La3SbO3 (C2/m): calculated and measured properties

### Volume
| source | value | notes |
|---|---|---|
| expt. | 22.02 Å³/atom | 293 K, diffraction |
| MACE-MPA-0+D3(BJ) (machine-learned potential) | 21.48 Å³/atom | calculated |
| DFT-HSE06 | 22.06 Å³/atom | calculated |
| r2SCANh | 22.15 Å³/atom | calculated |
| DFT-PBEsol | 21.5 Å³/atom | calculated |
| DFT-r2SCAN | 22.22 Å³/atom | calculated |
| r2SCAN+rVV10 | 21.95 Å³/atom | calculated |